With r2SCAN meta-GGA, we obtain for CsK2Sc(PO4)2 (space group P-3m1, No. 164) a phosphorus 3p occupation number per atom of 1.1, an occupied P 3p band center relative to the valence band maximum of -4.82 eV, an oxygen 2p occupation number per atom of 5.1 and an occupied O 2p band center relative to the valence band maximum of -2.53 eV. Calculations on rhenium(VII) oxide (space group P212121, No. 19) with r2SCAN+rVV10 yield a CBM effective mass of 6.20 m_e. Calculations on C40H24N2Ni2O10 (space group P-1, No. 2) with HSE06 hybrid DFT yield a calculated smallest valence-to-conduction band separation at the same k-point of 3.63 eV. With r2SCAN+U, we obtain for mullite-type LaMn2O5 a separation of the two highest valence bands in the VBM spin channel of 0.00 eV. With r2SCAN meta-GGA, we obtain for TaVB (space group Pnma, No. 62) an average volume per atom of 12.0 Å3/atom. Calculations on the 121Sb Mössbauer spectrum of USbAs (space group P4/nmm) with r2SCAN meta-GGA yield a Sb IS vs. InSb of -0.84 mm/s, an eQV_zz(Sb) of 13.78 mm/s, a Vzz at the Sb nucleus of -31.4 ×10²¹ V/m² and an EFG asymmetry (Sb) of 0.04. With r2SCAN meta-GGA, we obtain for TiVCrFe (space group P4mm, No. 99) an electronic density of states at the Fermi level N(EF) of 0.68 per eV per atom. With r2SCAN meta-GGA, we obtain for BaPb3Ti4O12 (space group Pmm2, No. 25) a Vzz at the Ba nucleus of -2.27 ×10²¹ V/m², an EFG asymmetry (Ba) of 0.28, an unsigned quadrupole coupling constant (QCC) of Ba of 13.0 MHz and a highest nuclear quadrupole resonance frequency of barium of 6.57 MHz. Calculations on Bi2Te2O7 (space group C2/m, No. 12) with r2SCAN shifted to the HSE06 gap yield a static refractive index n(0) of 2.17, an ε_inf of 4.69, an index of refraction at 589 nm of 2.24, an optical anisotropy Δn in the long-wavelength limit of 0.245, a birefringence Δn at 589 nm of 0.279 and an Abbe no. of 21. Calculations on BaSrMgAsP (space group Cmc21) with r2SCAN+rVV10 yield a Vzz at the Ba nucleus of 11.6 ×10²¹ V/m², an EFG asymmetry (Ba) of 0.43, an unsigned quadrupole coupling constant (QCC) of Ba of 66.0 MHz, a highest nuclear quadrupole resonance frequency of barium of 34.0 MHz, a Vzz at the Sr nucleus of 6.39 ×10²¹ V/m² and an EFG asymmetry (Sr) of 0.32. Calculations on TiCoSi (space group Pnma, No. 62) with r2SCAN meta-GGA yield a 11 component of the elastic stiffness tensor in Voigt notation of 308 GPa, a 12 component of the elastic stiffness tensor in Voigt notation of 109 GPa, a 13 component of the elastic stiffness tensor in Voigt notation of 126 GPa, a 22 component of the elastic stiffness tensor in Voigt notation of 270 GPa, a 23 component of the elastic stiffness tensor in Voigt notation of 156 GPa and a 33 component of the elastic stiffness tensor in Voigt notation of 326 GPa. With r2SCAN meta-GGA, we obtain for Ca4La (space group R-3m, No. 166) a shear elastic modulus of 10.9 GPa, a Young's modulus of 27.5 GPa, a Poisson's coefficient ν of 0.26, a crystallographic density Dx of 2.35 g/cc, an incompressibility K of 19.3 GPa and an AU of 3.9. With r2SCAN+rVV10, we obtain for Cs2PdH2 (space group Pnnm) a convex hull distance ΔE_hull of 26 meV/atom, an E_coh per atom of 2.43 eV per atom and a crystallographic density Dx of 4.07 g/cc. Calculations on Hf9Re4Fe (space group P63/mmc, No. 194) with r2SCAN meta-GGA yield a formation energy of -0.28 eV per atom. With r2SCAN meta-GGA, we obtain for NpO2(IO3) (space group Pna21, No. 33) a density-of-states mass of conduction electrons of 13 m_e, a Nc at 300 K of 1.1e+21 per cm³, an energy difference from the first conduction band to the next with the same spin of 0.00 eV, an opposite-spin CB edge relative to the overall CB minimum of 0.26 eV, a hole DOS effective mass of 31 m_e and a NV (300 K) of 4.3e+21 per cm³. Calculations on Rh6ZnP4 (space group P-6m2) with r2SCAN meta-GGA yield a compression modulus of 221 GPa. When NaAu(IO3)4 (P1) is measured, the band gap is 2.6 eV. Calculations on NaAu(IO3)4 (space group P21/c, No. 14) with HSE06 hybrid DFT yield a calculated band gap Eg of 3.59 eV. With HSE06 hybrid DFT, we obtain for K3Cd2SbO6 (space group C2/m) a calculated smallest valence-to-conduction band separation at the same k-point of 3.50 eV, a calculated fundamental gap including spin–orbit effects of 3.33 eV and a calculated Eg^dir (with SOC) of 3.50 eV. Calculations on LaHfRh (space group P4/nmm, No. 129) with r2SCAN meta-GGA yield an orbital-resolved DOS at EF for La 5d (eV⁻¹ per La atom) of 1.19, an orbital-resolved DOS at EF for La 4f (eV⁻¹ per La atom) of 0.098, an orbital-resolved DOS at EF for Hf 5d (eV⁻¹ per Hf atom) of 0.88 and an orbital-resolved DOS at EF for Rh 4d (eV⁻¹ per Rh atom) of 0.25. Calculations on Sc3Pd2Zn7 (space group R-3m, No. 166) with r2SCAN meta-GGA yield a ħω_p of 4.20 eV, a vF,rms of 4.14 ×10⁵ m/s, a figure of merit ρ0λ of 12.8 ×10⁻¹⁶ Ω m², a lowest plasma frequency ωp of 4.12 eV, a maximum Drude plasma frequency of 4.35 eV and a product of resistivity and electron mean free path along the most favourable axis of 12.7 ×10⁻¹⁶ Ω m². Calculations on CrThSe3 (space group Pnma, No. 62) with r2SCAN meta-GGA yield a conduction-band effective mass along b of 1.0 m_e, an electron effective mass along c of 1.1 m_e and an electron effective mass along the a axis of 8.6 m_e. With r2SCAN meta-GGA, we obtain for La3AgGeS7 (space group P63, No. 173) a ΔE(VB1–VB2) of 0.00 eV. With r2SCAN meta-GGA, we obtain for Sr17Ge6N14 (space group P-1, No. 2) a calculated band gap Eg of 0.34 eV. Calculations on ordered Ba0.75Ca0.25Pd2 (space group R3m, No. 160) with r2SCAN meta-GGA yield an electronic density of states at the Fermi level N(EF) of 0.31 per eV per atom.